When Mg3BN3 (P4/mmm) is calculated with AK13, the CBM effective mass is 0.39 m_0.
When Rb2CaCl2I2 (I4/mmm) (at 4.5 GPa) is calculated with HSE06 hybrid DFT, the calculated electronic band gap is 5.4 eV.
When InAu2Al (P4/mmm, no. 123) is calculated with r²SCAN+SOC, the density of states within about 0.2 eV of the Fermi energy is 0.360 states/eV per atom and the mean Fermi velocity ⟨vF⟩ is 10.97 10⁵ m/s.
When Cd3HgSSe2Te (Cm, no. 8) is calculated with LAK (remark: doubtful: it includes the strain energy of another functional's geometry), the energy of mixing ΔE_mix (reference states: Cd4SSe2Te and Hg4SSe2Te, both in space group I-42m) is 1.967 meV per atom.
When Ti4InC2Se (P-6m2, no. 187) is calculated with SevenNet-l3i5 (machine-learned potential), the formation energy from the elements is -0.9 eV atom⁻¹.
When CsCl-type CoSi (Pm-3m) (+1% uniaxial strain along [001]) is calculated with HSE12s (remark: without LO-TO splitting), the highest optical phonon frequency at Γ is 275 1/cm. In the lab, unstrained CoSi (P213) shows a highest zone-centre phonon of 420 cm⁻¹ (single crystal, infrared reflectivity).
When SnB2ZrS3O3 (P1, no. 1) is calculated with DFT (PBEsol), the formation energy from the elements is -1.6 eV atom⁻¹.
We ran DFT (PBEsol) on BaLaGa2O6 (Fm-3m, no. 225) and found that its formation energy from the elements is -2.4 eV atom⁻¹.
We ran r2SCAN meta-GGA on ZrTi2TaN4 (R3m, no. 160) and found that its average volume per atom is 10 Å^3/atom.
We ran r2SCAN meta-GGA on Ag2SiTe3 (Cmc2_1, no. 36) and found that its wavenumber of the lowest-lying optical phonon at the Brillouin zone centre (negative if imaginary) is 23.78 1/cm, its Tr(κL)/3 at 300 K is 0.800 W m-1 K-1 and its direction-averaged lattice contribution to the thermal conductivity at 300 K with every element isotopically pure is 0.805 W m-1 K-1.
When Hf3Ti2In (Cmmm, no. 65) (at p = 6 GPa) is calculated with DFT (PBEsol), the calculated electronic band gap is 0.0 eV.
When Sr2Fe2OS2F2 (I4/mmm) is calculated with HSE12 (remark: doubtful), the calculated electronic band gap is 2.5 eV.
We ran DFT (PBEsol) on wurtzite beryllium oxide (P6_3mc, no. 186) ((10-10) biaxial strain, ε = +1%) and found that its ε(0) is 7. As measured, unstrained BeO (P63mc) has a static permittivity of 6.7 (at 10 GHz).
We ran DFT-LDA on Rb2YScSe4 (P2/m) (+1.2% uniaxial strain along [001]) and found that its calculated electronic band gap is 1.4 eV.
We ran DFT-LDA on SrMgS2O8 (P-3m1) and found that its average volume per atom is 13 Å^3/atom.
We ran DFT (PBEsol) on Ca4AlAs (P4/mmm, no. 123) and found that its wavenumber of the lowest-lying optical phonon at the Brillouin zone centre (negative if imaginary) is 69.60 1/cm.